First-principles data

| crystal | space group | system | measured | method | remark | result |
|---|---|---|---|---|---|---|
| IBr3 | P-1, no. 2 | at 2 GPa | - | PET-OMAD-S+D3(BJ) (machine-learned potential) | - | atomic volume 28.2 Å^3/atom |
| W2ZrTiSi2 | I4mm, no. 107 | - | - | DFT-r2SCAN | - | atomic volume 16.5 Å^3/atom |
| HHgOF | Pnma, no. 62 | - | - | DFT-PBEsol | - | hole effective mass mh* harmonically averaged over directions 1.386 m₀ |
| AgBiSF2 | Cmcm | - | - | DFT-PBEsol | - | atomic volume 19.3 Å^3/atom |
| Al2ZnS4 | R-3m, no. 166 | - | - | HSE06+D3(BJ) | - | theoretical min. direct gap 2.625 eV |
| half-Heusler TiPtGe | F-43m | -3% biaxial strain in the (110) plane | - | DFT-PBEsol | without LO-TO splitting | top zone-centre optical mode 274 cm^-1 |
| K2TeSe3 | Cc | on the lattice of K2TeS3 | - | HISS | - | theoretical band-gap energy 2.75 eV |
| La3CdO | Pm-3m, no. 221 | - | - | DFT-PBEsol | - | min. optical phonon freq. at Γ (imag. as negative) 70.58 cm^-1 |
| AuCaSrP | F-43m, no. 216 | - | - | DFT-HSE06 | - | elastic stiffness c44 16.40 GPa; Poisson's ratio νH in the Hill approximation 0.281; polycrystalline longitudinal sound velocity 3.809 km/s; S-wave velocity of the polycrystalline material 2.101 km/s; Debye temperature (elastic) 238.8 K |
| hcp Al | - | [1-100], [0001] shear strain component = +3.6% | - | r²SCAN-L | doubtful | strain energy per atom 2.483 meV/atom |
| D022 Ni3V | - | - | volume 11.14 Å³/atom (diffraction) | SevenNet-l3i5 (machine-learned potential) | - | atomic volume 11.1 Å^3/atom |
| TlMgO6Br | P312, no. 149 | - | - | vdW-DF-cx | - | atomic volume 12.0 Å^3/atom |
| Cd7S4TeSe2 | Cm, no. 8 | - | - | BLYP+D3(BJ) | doubtful: it includes the strain energy of another functional's geometry | enthalpy of formation -0.66 eV/atom |
| ZrGe | P6_3/mmc, no. 194 | - | - | DFT-r2SCAN | - | volumetric mass density 6.679 g/cm³; average nearest-neighbor distance 2.745 angstrom; lattice constant a 4.063 angstrom; c-axis length 5.698 angstrom; Zr-site bond length averaged over the 6 nearest neighbours 2.745 angstrom |
| ZnCdMg2S4 | R3m, no. 160 | - | - | SevenNet-l3i5 (machine-learned potential) | - | Voigt–Reuss–Hill shear modulus 18.92 GPa; E_Hill 51.07 GPa; elastic stiffness c11 86.53 GPa; elastic stiffness c12 43.67 GPa; elastic stiffness c13 38.19 GPa; elastic stiffness c33 96.87 GPa |
| ordered Ga0.5Al0.5Sb | R3m, no. 160 | - | - | HSE12s | without LO-TO splitting | top zone-centre optical mode 334 cm^-1 |
| LiAlSn2O6 | R3 | - | - | DFT (LDA) | doubtful: it includes the strain energy of another functional's geometry | enthalpy of formation -2.39 eV/atom |
| FeF4 | Cmmm | +1.5% uniaxial strain along [100] | - | r²SCAN+rVV10 | not the ground state; doubtful: two programs disagree under rVV10 | lattice constant a 5.972 angstrom; lattice parameter b 6.719 angstrom; average strain perpendicular to the loading direction 0.874 % |
| CaMg2NAs | P4/mmm | - | - | MS2 | - | enthalpy of formation -0.90 eV/atom |
| Na2RbCsSeTe | P4mm, no. 99 | - | - | DFT-HSE06 | doubtful: it includes the strain energy of another functional's geometry | energy of mixing ΔE_mix (reference states: Rb2Na2SeTe and Cs2Na2SeTe, both in space group P4mm) 0.486 meV/atom |
| ordered Ga0.25Al0.75N | P-4m2, no. 115 | -2.4% (001) biaxial strain | - | DFT-r2SCAN | - | lattice constant a 3.040 angstrom; c-axis length 9.005 angstrom; volumetric mass density 4.124 g/cm³; average nearest-neighbor distance 1.883 angstrom; distance from aluminum to the closest atom in its first coordination shell 1.873 angstrom; longest Al–X distance (X = first-shell neighbor) 1.882 angstrom |
| MoSi2-type AlAu2 | I4/mmm, no. 139 | +3% (110) biaxial strain, out-of-plane dimension fixed | - | DFT (LDA) | - | mean density of states in a window of roughly ±0.2 eV centred on EF 0.234 states/eV per atom; Fermi-surface average of vF 11.70 10⁵ m/s; strain energy per atom 29.35 meV/atom; mean in-plane stress σ∥ (positive = tensile) 8.924 GPa |
| B2Al2NP3 | C2, no. 5 | - | - | DFT-HSE06 | - | atomic volume 13.2 Å^3/atom |
| VS2 | R3m, no. 160 | - | - | PBEsol+SOC | - | mean density of states in a window of roughly ±0.2 eV centred on EF 0.568 states/eV per atom; largest atomic spin magnetic moment 0.724 Bohr magnetons; largest magnitude of the atomic orbital moment μL 0.005 Bohr magnetons |
| Sn2AgTi6 | P-62m, no. 189 | - | - | DFT-PBEsol | - | atomic volume 17.9 Å^3/atom |
| As2SO6 | C2/c | - | - | DFT-HSE06 | doubtful | hole effective mass mh* harmonically averaged over directions 1.874 m₀ |
| Ga2PtRu | P4/mmm, no. 123 | - | - | DFT-r2SCAN | - | resistivity ρ at 300 K 13.8 uOhm cm |
| Ag2LaGeSi | I4mm, no. 107 | -1.2% (001) biaxial strain | - | DFT (LDA) | - | mean density of states in a window of roughly ±0.2 eV centred on EF 0.251 states/eV per atom |
| NaKTeBrCl5 | P1, no. 1 | - | - | DFT-PBEsol | - | enthalpy of formation -1.23 eV/atom |
| MoNb5 | P4/mmm, no. 123 | - | - | LDA (VWN) | - | mean density of states in a window of roughly ±0.2 eV centred on EF 1.187 states/eV per atom |
| NbLaO4 | Cmc2_1, no. 36 | - | NbLaO4 (phase not stated): static permittivity 19.3 (ceramic, sintered at 1250 C) | DFT-r2SCAN | - | low-frequency dielectric constant 187.6 |
| AlGaSc2N4 | P4/mmm, no. 123 | -1.2% (001) biaxial strain | - | DFT-PBEsol | - | theoretical band-gap energy 0.33 eV |